{"compound": "ZnAgAsO4", "space_group": "I-4", "method": "DFT-HSE06", "remark": "doubtful: two programs disagree under PBEsol", "lattice constant c [Å]": 8.377}
{"compound": "Ni2PdRhSi2", "space_group": "P4mm", "method": "DFT-r2SCAN", "formation energy [eV per atom]": -0.69}
{"compound": "Ba4AsS3", "space_group": "Pm-3m", "system": "(111)-plane biaxial strain: +1.2%", "method": "PET-MAD-S 1.6 (machine-learned potential)", "volume [Å³ per atom]": 34.6}
{"compound": "AuRu4Ta", "space_group": "F-43m", "method": "DFT-HSE06", "calculated band gap [eV]": 0.00}
{"compound": "TiMnAs", "space_group": "P-62m", "system": "spins up-up-down", "method": "LDA+SOC", "magnetic moment [μB per atom]": 0.06}
{"compound": "Ga4SiC4", "space_group": "P63mc", "system": "(0001)-plane biaxial strain: +1.5%", "method": "MACE-MPA-0 (machine-learned potential)", "volume [Å³ per atom]": 12.2}
{"compound": "NiMn3", "space_group": "I4/mmm", "system": "under 2 GPa pressure", "method": "PBEsol+DMFT", "largest lasting moment of a d shell in the paramagnet [μB]": 1.024, "largest instantaneous moment of a d shell [μB]": 2.292, "mass enhancement of the quasiparticles": 2.134}
{"compound": "BaIrGa2", "space_group": "P63/mmc", "method": "DFT-PBEsol", "volume [Å³ per atom]": 23.2}
{"compound": "GaCr", "space_group": "Pm-3m", "method": "AM05", "density of states within about 0.4 eV of the Fermi level [states/eV per atom]": 0.968, "largest spin moment on one atom [μB]": 2.834}
{"compound": "GaIr", "space_group": "P63/mmc", "method": "DFT-r2SCAN", "remark": "doubtful: the cell is unstable against strain in DFT", "elastic constant C11 [GPa]": 135.6, "elastic constant C12 [GPa]": 214.4, "elastic constant C13 [GPa]": 176.5, "elastic constant C33 [GPa]": 340.4, "elastic constant C44 [GPa]": 141.8}
{"compound": "YFeIn", "space_group": "C2/m", "method": "DFT-PBEsol", "shortest distance from In to its first shell of neighbours [Å]": 2.674, "longest distance from In to its first shell of neighbours [Å]": 2.707}
{"compound": "ordered CdAuAs0.5Sb0.5", "space_group": "P3m1", "method": "DFT-r2SCAN", "density of states within about 0.2 eV of the Fermi level [states/eV per atom]": 0.286}
{"compound": "ordered ScSbSe1.5Te1.5", "space_group": "Pm", "system": "under 2 GPa pressure", "method": "r2SCAN+D3(BJ)", "lattice constant a [Å]": 6.922, "lattice constant b [Å]": 3.994, "lattice constant c [Å]": 9.968, "density [g/cm³]": 5.924, "mean distance to the nearest neighbour [Å]": 2.735, "shortest distance from Te to its first shell of neighbours [Å]": 2.702}
{"compound": "Ga2NiCo4Ir", "space_group": "R-3m", "method": "DFT-r2SCAN", "volume [Å³ per atom]": 12.0}
{"compound": "ZrTeSe", "space_group": "P1", "system": "P1 ordering, 67% unlike pairs", "method": "DFT-HSE06", "calculated band gap [eV]": 0.00}
{"compound": "CuSiNS", "space_group": "R3m", "method": "DFT-r2SCAN", "formation energy [eV per atom]": 0.46}
{"compound": "P2-CoNaO2", "method": "DFT-r2SCAN", "electron effective mass [electron masses]": 1.15}
{"compound": "Ti3Mo5", "space_group": "Cmmm", "method": "EAM (force field)", "bulk modulus [GPa]": 193}
{"compound": "Na2AlGaSSe3", "space_group": "P1", "method": "DFT-r2SCAN", "volume [Å³ per atom]": 25.2}
{"compound": "MnGeO2", "space_group": "Cmc21", "system": "+2% biaxial strain in the (010) plane, other dimensions held", "method": "LDA+U", "largest spin moment on one atom [μB]": 4.599}
{"compound": "Pt3AgAu", "space_group": "Cm", "system": "R3m order", "method": "EAM (force field)", "volume [Å³ per atom]": 15.6}
{"compound": "Cu2Ti", "space_group": "Cmcm", "system": "+0.75% axial strain in the [001] direction", "method": "DFT-r2SCAN", "lattice constant a [Å]": 7.907, "lattice constant b [Å]": 4.514, "lattice constant c [Å]": 4.410, "density [g/cm³]": 7.384, "mean distance to the nearest neighbour [Å]": 2.563, "shortest distance from Ti to its first shell of neighbours [Å]": 2.563}
{"compound": "AlNi2Mg", "space_group": "P4/mmm", "method": "DFT (LDA)", "formation energy [eV per atom]": -0.46}
{"compound": "Cd2Ba2AsSbF2", "space_group": "P4mm", "method": "DFT-PBEsol", "density [g/cm³]": 6.409, "mean distance to the nearest neighbour [Å]": 2.726, "lattice constant a [Å]": 4.466, "lattice constant c [Å]": 9.536, "mean distance from the Cd site to its 8 nearest neighbours [Å]": 3.000}
{"compound": "Co5Zr", "space_group": "F-43m", "method": "DFT (LDA)", "formation energy [eV per atom]": -0.16}
{"compound": "Co8BC3", "space_group": "C2/m", "system": "without spin polarization", "method": "DFT-PBEsol", "volume [Å³ per atom]": 8.9}
{"compound": "Pd5CoSi3", "space_group": "I-4m2", "method": "DFT-PBEsol", "bulk modulus [GPa]": 187}
{"compound": "CoFeMg6C8", "space_group": "P-1", "method": "DFT-r2SCAN", "density of states within about 0.4 eV of the Fermi level [states/eV per atom]": 0.172, "spin polarisation near the Fermi level [%]": -6.22, "largest spin moment on one atom [μB]": 1.455}
{"compound": "TaAl3", "space_group": "Fm-3m", "method": "MACE-MPA-0 (machine-learned potential)", "volume [Å³ per atom]": 16.2, "lab value": "TaAl3 (I4/mmm): volume = 15.75 Å³/atom (293 K, diffraction)"}
{"compound": "Co2AgCuAl6", "space_group": "P3m1", "method": "SCAN", "density of states within about 0.2 eV of the Fermi level [states/eV per atom]": 0.340}
{"compound": "AuAg2TlS2", "space_group": "C2/c", "method": "DFT-r2SCAN", "hole mass (harmonic mean over directions) [m_e]": 0.865}
{"compound": "PbSiP2", "space_group": "I-42d", "system": "on the lattice of CdSiP2", "method": "DFT-r2SCAN", "density of states within about 0.2 eV of the Fermi level [states/eV per atom]": 0.229}